Calculated properties

PdNi2Al (space group P4/mmm), at 5 GPa by WC → total magnetic moment per atom 0.2 μ_B/atom
PtCo2NiGe2 (space group Pmm2) by PBEsol+SOC → total magnetic moment per atom 0.2 μ_B/atom
CoAl4As4Se (space group R3m) by r2SCAN meta-GGA → total magnetic moment per atom 0.3 μ_B/atom
Pt8NiAg (space group P2/m) by PBEsol+SOC → total magnetic moment per atom 0.1 μ_B/atom
TiMoPtNi (space group Pmmm), at the lattice parameters of VMoPtNi by HSE06 hybrid DFT → total magnetic moment per atom 0.1 μ_B/atom
MoFe3 (space group I4/mmm) by r2SCAN meta-GGA (remark: doubtful: it relaxed to a cell whose proportions differ from the given one's by over 8%) → total magnetic moment per atom 1.6 μ_B/atom
CaFeOS (space group Cmc21), at the lattice parameters of CaCoOS by r2SCAN meta-GGA → total magnetic moment per atom 0.0 μ_B/atom
Pb2CrO4 (space group I4/mmm), on the lattice of Ba2CrO4 by DFT (PBEsol) → total magnetic moment per atom 0.3 μ_B/atom
FeNi2Cu (space group P4/mmm) by TM → total magnetic moment per atom 0.9 μ_B/atom
Sr2MnMgO2Se2 (space group Cm) by HSEsol → total magnetic moment per atom 0.0 μ_B/atom
Ta2Ti3CN4 (space group P3m1) by DFT (PBEsol) → total magnetic moment per atom 0.1 μ_B/atom
Co4Ir2Ni3 (space group C2/m) by DFT (PBEsol) → total magnetic moment per atom 0.8 μ_B/atom
KRbCrH5 (space group Pmmm) by r2SCAN meta-GGA (remark: not the ground state) → total magnetic moment per atom 0.4 μ_B/atom
VFe2Ni (space group R-3m), at the lattice parameters of MnFe2Ni by r2SCAN meta-GGA (remark: doubtful) → total magnetic moment per atom 1.4 μ_B/atom
Cs2CaMnBr6 (space group P-3m1) by r²SCANh → total magnetic moment per atom 0.5 μ_B/atom
B19 TiAu, +1.5% isotropic strain within the (001) plane by MS-PBEl → total magnetic moment per atom 0.6 μ_B/atom
Cr2InB (space group P63/mmc) by DFT-LDA → total magnetic moment per atom 0.0 μ_B/atom
Mn5Fe3N2 (space group I4/mmm) by MS-B86bl → total magnetic moment per atom 2.4 μ_B/atom
Hf6Mn3NiIr2 (space group Immm) by r2SCAN meta-GGA → total magnetic moment per atom 0.1 μ_B/atom
Cs2RuBr6 (space group Fm-3m) by HSE12s → total magnetic moment per atom 0.2 μ_B/atom
CuAl2-type iron digermanide, -2.4% axial strain in the [001] direction by r²SCAN+rVV10 → total magnetic moment per atom 0.5 μ_B/atom
Mn5Ge (space group P-3m1) by HSE06 hybrid DFT → total magnetic moment per atom 3.5 μ_B/atom
HfCo2Ag (space group P4/mmm), at the lattice parameters of HfCo2Cu by rVV10 → total magnetic moment per atom 0.2 μ_B/atom
fct iron platinum by SCAN → total magnetic moment per atom 1.8 μ_B/atom [experiment: net moment = 1.7 μB/atom]
Ti3RhMn2 (space group P4/mmm) by MGGAC → total magnetic moment per atom 0.1 μ_B/atom
NbNiCuIn (space group F-43m), at the lattice parameters of HfNiCuIn by DFT (PBEsol) → total magnetic moment per atom 0.0 μ_B/atom
Sr2Au2NiO2Se2 (space group I4/mmm), at the lattice parameters of Sr2Ag2NiO2Se2 by r2SCAN meta-GGA → total magnetic moment per atom 0.2 μ_B/atom
RhNiCu (space group P4mm) by HSE06 hybrid DFT → total magnetic moment per atom 0.7 μ_B/atom
MnGa4 (space group Im-3m) by MVS → total magnetic moment per atom 0.0 μ_B/atom
Ti3RuAg4 (space group P4/mmm), on the lattice of Ti3RuPd4 by AM05 → total magnetic moment per atom 0.1 μ_B/atom
Co2MnNiB2 (space group Fmm2) by AM05 → total magnetic moment per atom 0.8 μ_B/atom
CrSnO2 (space group P63/mmc), +1.5% isotropic strain within the (11-20) plane by HISS → total magnetic moment per atom 0.7 μ_B/atom